Crystal & Symmetry & Theory & Result & measured \\
\hline
Al3P2As & P3m1, trigonal & LDA & mass per unit volume 2.884 g/cm³; average nearest-neighbor distance 2.370 angstrom; a-axis lattice constant 3.896 angstrom; length of lattice vector c 9.545 angstrom; mean distance d_avg of the 4 nearest atoms from the Al site 2.386 angstrom & - \\
intermetallic MnCoPt & P3m1, trigonal & PBE & mass per unit volume 12.65 g/cm³; average nearest-neighbor distance 2.528 angstrom; a-axis lattice constant 4.182 angstrom; length of lattice vector c 2.678 angstrom; mean distance d_avg of the 14 nearest atoms from the Pt site 2.759 angstrom & - \\
InGa3S4 (indium gallium sulfide) & P3m1, trigonal & r2SCAN+D3(BJ) & mass per unit volume 4.148 g/cm³; average nearest-neighbor distance 2.378 angstrom; a-axis lattice constant 3.645 angstrom; length of lattice vector c 15.73 angstrom; mean distance d_avg of the 3 nearest atoms from the S site 2.378 angstrom & - \\
B3PSb2 & I-4m2 & PBEsol & mass per unit volume 5.463 g/cm³; average nearest-neighbor distance 2.131 angstrom; a-axis lattice constant 3.520 angstrom; length of lattice vector c 15.06 angstrom; mean distance d_avg of the 4 nearest atoms from the B site 2.165 angstrom & - \\
α-NaCoO2 & - & PBE & mass per unit volume 4.900 g/cm³; average nearest-neighbor distance 2.050 angstrom; a-axis lattice constant 2.928 angstrom; length of lattice vector c 15.60 angstrom; mean distance d_avg of the 6 nearest atoms from the Na site 2.343 angstrom & a = 2.886, c = 15.587 Å (O3-type layered, 300 K, hexagonal setting, synchrotron powder XRD) \\
K2TaNbO6 (potassium tantalum niobium oxide) & P4/mmm, tetragonal & PBEsol & mass per unit volume 5.864 g/cm³; average nearest-neighbor distance 2.157 angstrom; a-axis lattice constant 3.988 angstrom; length of lattice vector c 7.977 angstrom; shortest distance between niobium and a neighbouring atom 1.992 angstrom & - \\
L12 MnPd3 & Pm-3m, cubic & r2SCAN & mass per unit volume 10.46 g/cm³; average nearest-neighbor distance 2.759 angstrom; a-axis lattice constant 3.902 angstrom; mean distance d_avg of the 12 nearest atoms from the Pd site 2.759 angstrom & - \\
Ge4TeS3Se4 & P3m1, trigonal & PBEsol & mass per unit volume 5.180 g/cm³; average nearest-neighbor distance 2.502 angstrom; a-axis lattice constant 7.075 angstrom; length of lattice vector c 6.139 angstrom; mean distance d_avg of the 6 nearest atoms from the Ge site 2.534 angstrom & - \\
HfVGe2 (hafnium vanadium germanide) & R-3m, rhombohedral & PBE & mass per unit volume 8.677 g/cm³; average nearest-neighbor distance 2.577 angstrom; a-axis lattice constant 3.714 angstrom; length of lattice vector c 18.01 angstrom; mean distance d_avg of the 6 nearest atoms from the V site 2.534 angstrom & - \\
pyrochlore In2Si2O7 & - & r2SCAN & mass per unit volume 6.298 g/cm³; average nearest-neighbor distance 1.864 angstrom; a-axis lattice constant 9.432 angstrom; mean distance d_avg of the 6 nearest atoms from the Si site 1.797 angstrom & a = 9.413 Å (powder, X-ray diffraction); In2Si2O7 (C2/m): density = 5112 kg/m³ \\
Cu2CdZnO4 (copper cadmium zinc oxide) & P4/mmm, tetragonal & PBEsol & mass per unit volume 7.332 g/cm³; average nearest-neighbor distance 2.183 angstrom; a-axis lattice constant 4.374 angstrom; length of lattice vector c 4.366 angstrom; mean distance d_avg of the 6 nearest atoms from the Cu site 2.186 angstrom & - \\
B6N5Sb & Cm, monoclinic & PBE & mass per unit volume 4.336 g/cm³; average nearest-neighbor distance 1.619 angstrom; a-axis lattice constant 9.721 angstrom; lattice constant b 2.639 angstrom; length of lattice vector c 8.146 angstrom; conventional-cell β 109.8 ° & - \\
Al2TaNbO8 (aluminum tantalum niobium oxide) & Immm, orthorhombic & r2SCAN & mass per unit volume 6.113 g/cm³; average nearest-neighbor distance 1.938 angstrom; a-axis lattice constant 5.978 angstrom; lattice constant b 6.381 angstrom; length of lattice vector c 6.492 angstrom; mean distance d_avg of the 6 nearest atoms from the Al site 1.932 angstrom & - \\
CsAsF6 & R-3, rhombohedral & PBEsol & mass per unit volume 3.894 g/cm³; average nearest-neighbor distance 1.932 angstrom; length of lattice vector c 7.878 angstrom; mean distance d_avg of the 12 nearest atoms from the Cs site 3.181 angstrom & c = 8.05 Å (single crystal, single-crystal X-ray diffraction) \\
intermetallic BaPtSn & P-6m2, hexagonal & PBEsol & mass per unit volume 8.712 g/cm³; average nearest-neighbor distance 2.953 angstrom; a-axis lattice constant 4.605 angstrom; length of lattice vector c 4.681 angstrom; mean distance d_avg of the 3 nearest atoms from the Sn site 2.659 angstrom & - \\
MoPBr & P-6m2, hexagonal & PBE+D3(BJ) & mass per unit volume 6.435 g/cm³; average nearest-neighbor distance 2.533 angstrom; a-axis lattice constant 3.185 angstrom; length of lattice vector c 12.15 angstrom; mean distance d_avg of the 3 nearest atoms from the P site 2.436 angstrom & - \\